Computed values

barium carbonate in R32 / DFT (PBEsol) / E_form -2.28 eV per atom [measured: BaCO3 (witherite, Pnma): formation enthalpy = -1216.3 kJ/mol (298 K)]
CuTiSn in P63mc / PET-OMat-S (machine-learned potential) / E_form -0.22 eV per atom
rock-salt germanium carbide in Fm-3m, under biaxial strain of +3% in the (001) plane, other dimensions fixed / r2SCAN meta-GGA (remark: doubtful) / wavenumber of the lowest-lying optical phonon at the Brillouin zone centre (negative if imaginary) -202.8 1/cm
La2PbHfO6 in R-3, external pressure of 2 GPa / vdW-DF-cx / average electron effective mass 2.09 mₑ
Li2CdZnP2 in R3m, under biaxial strain of +2% in the (0001) plane, other dimensions fixed / DFT (PBEsol) (remark: doubtful) / static dielectric constant κ 19.0
Si2C3 in R3m, external pressure of 6 GPa / GFN1-xTB (tight binding) (remark: doubtful: it relaxed to a cell whose proportions differ from the given one's by over 8%) / average volume per atom 10.0 Å3/atom
VMoCl6 in P-31m / rVV10 / N(E) within ~0.2 eV of EF 0.585 states/eV per atom / electron spin polarization in an energy window around EF 78.62 % / maximum local spin moment 1.439 μB
W2MoN3 in P3m1 / rVV10 / average volume per atom 12.1 Å3/atom
CrTiWN3 in P-3m1 / DFT-LDA / net spin moment 0.30 Bohr magnetons per atom
gallium mononitride, two-dimensional (2D) nanosheet / DFT (PBE) / EA 3.13 eV
hexagonal Pd2Ge in P-62m, -1.5% biaxial strain in the (0001) plane / DFT (PBE) / calculated E_gap 0.00 eV
GeSiO4 in I-4, (110) biaxial strain, ε = +2.4% / r2SCAN meta-GGA / strain energy Es 3.616 meV per atom / average in-plane normal stress (+ tensile, − compressive) 1.809 GPa
h-ScN in P63/mmc / DFT (PBEsol) (remark: without LO-TO splitting) / maximum zone-center phonon frequency (no LO-TO splitting) 502 1/cm [measured: ScN (Fm-3m): highest zone-centre phonon = 340.7 cm⁻¹ (film, spectroscopic ellipsometry)]
strontium zirconium trioxide in Pnma / r²SCAN+rVV10 / calculated Eg (direct) 4.268 eV
Co3Pd in Imm2, opposite spins on successive (100) layers / DFT (PBE) / N(E) within ~0.4 eV of EF 1.874 states/eV per atom / maximum local spin moment 1.676 μB
Mo4Se5Te3 in Pm, (001) biaxial strain, ε = -1% / r²SCAN+D3(BJ)-ATM / strain energy Es 2.740 meV per atom / average in-plane normal stress (+ tensile, − compressive) -1.952 GPa